Q: What does PBEsol give for neutral Zr_Co in CsCl-type ZrCo (32-atom supercell) (remark: not the ground state)?
A: The DOS within ~0.4 eV of EF is 1.078 states/eV per atom and the degree of spin polarisation around EF is 0.81 %.

Q: What does r2SCAN give for Ga_B in BaSrPt₈B₂ (P6/mmm, #191) (1 out of 6)?
A: The DOS within ~0.4 eV of EF is 0.477 states/eV per atom.

Q: What does LDA give for TaPd₃ (P6₃/mmc, #194)?
A: The DOS within ~0.4 eV of EF is 0.431 states/eV per atom.

Q: What does LDA give for Pb substituting for Al in Zr5AlSn3 (P63/mcm) (1 in 4)?
A: The DOS within ~0.4 eV of EF is 0.665 states/eV per atom.

Q: What does r2SCAN+rVV10 give for a neutral Ni-on-Nb antisite in NbNi5 (F-43m) (24-atom cell)?
A: The DOS within ~0.4 eV of EF is 1.030 states/eV per atom, the degree of spin polarisation around EF is -37.18 %, the M_tot per cell is 6.806 Bohr magnetons and the largest atomic spin magnetic moment is 0.999 Bohr magnetons.

Task: estimate the HISS result for MgTi3C (Pm-3m).
Answer: DOS within ~0.4 eV of EF 0.398 states/eV per atom

Task: estimate the HSE06 result for antiperovskite Co₃PdN.
Answer: DOS within ~0.4 eV of EF 0.163 states/eV per atom, degree of spin polarisation around EF -69.79 % and largest atomic spin magnetic moment 2.032 Bohr magnetons
Measurements on Co3PdN (Pm-3m) find an ordered moment of 1.2 μB (film, for Co, magnetometry).

Task: estimate the HSEsol result for neutral Va_Al (site 1 of 2) in Nb₁₂Al₃Sn (Pmmm, #47) (32-atom supercell).
Answer: DOS within ~0.4 eV of EF 0.914 states/eV per atom